Th6Cd7 (Pbam): theory against experiment

Volume: calculated: r²SCAN 26.57 Å³/atom | measured: 27.00 Å³/atom (diffraction)